DFT results

YCrBr₆ [No. 5] was studied in r²SCAN+U+rVV10, where its volume equals 30.4 A^3/atom.
Cd₂AlTaO₆ [No. 14] was studied in r2SCAN, where its volume equals 10.9 A^3/atom.
Within r²SCAN+rVV10, AgMn₂Te₄ [No. 227] is found to have a volume of 27.3 A^3/atom.
Measurements on CaAl2Si2O8 (P-1) find a volume of 12.85 Å³/atom (diffraction). CAS2 [No. 4] was studied in r2SCAN, where its volume equals 13.2 A^3/atom.
As measured, Sb2Se3 (Pnma) has a volume of 27.09 Å³/atom (diffraction). antimonselite (antimony triselenide) was studied in r²SCAN+rVV10, where its volume equals 29.8 A^3/atom.
Measurements on Gd3Pd7P4 (C2/m) find a volume of 16.67 Å³/atom (293 K, diffraction). Within r2SCAN, Gd3Pd7P4 [C2/m] is found to have a volume of 16.9 A^3/atom.
Within r2SCAN, V2Ni3Ga [Cmmm] is found to have a volume of 12.1 A^3/atom.
LiZr₃In₄ [No. 123] was studied in r2SCAN, where its volume equals 20.9 A^3/atom.
As measured, MnPdGe (P-62m) has a volume of 15.17 Å³/atom (diffraction). Within r2SCAN, MnPdGe [No. 189] is found to have a volume of 15.4 A^3/atom.
Within r2SCAN, Ba₂InZrO₆ [No. 123] is found to have a volume of 15.0 A^3/atom.
Within r2SCAN, La₆RhSn₂ [No. 189] is found to have a volume of 31.8 A^3/atom.
C₈H₁₆O₅Sn [No. 15] was studied in r²SCAN+rVV10, where its volume equals 8.9 A^3/atom.
When C3H15Cl3MnNO3P (P21) is measured, the volume is 10.66 Å³/atom (290 K, diffraction). Within r²SCAN+rVV10, C₃H₁₅Cl₃MnNO₃P [No. 4] is found to have a volume of 10.2 A^3/atom.
Mg₂Sn₉O₁₃ [No. 12] was studied in r2SCAN, where its volume equals 15.1 A^3/atom.
Within r²SCAN+rVV10, Cs₃Ce₂BiSe₆ [No. 12] is found to have a volume of 34.5 A^3/atom.
Within r2SCAN, ScCo₆Si₆ [No. 191] is found to have a volume of 11.7 A^3/atom.
In experiments on KEuPO4 (Pnma), the volume is 14.10 Å³/atom (diffraction). KEuPO₄ [No. 62] was studied in r2SCAN, where its volume equals 14.0 A^3/atom.
Cu₂V₃W(PO₄)₆ [No. 1] was studied in r²SCAN+U, where its volume equals 12.5 A^3/atom.
Ba₂RuPtGa₆ [No. 166] was studied in r2SCAN, where its volume equals 22.3 A^3/atom.
Within r²SCAN+U, NiPuF₆ [No. 148] is found to have a volume of 14.6 A^3/atom.
Within r2SCAN, Pd12Au3Al [P4/mmm] is found to have a volume of 15.3 A^3/atom.
Within r2SCAN, K₃Na₂IrO₆ [No. 12] is found to have a volume of 14.3 A^3/atom.
Ti₆CoSe₂ [No. 189] was studied in r2SCAN, where its volume equals 15.4 A^3/atom.
When HfZn2 (Fd-3m) is measured, the volume is 16.34 Å³/atom (diffraction). C15 HfZn2 [Fd-3m] was studied in r2SCAN, where its volume equals 16.1 A^3/atom.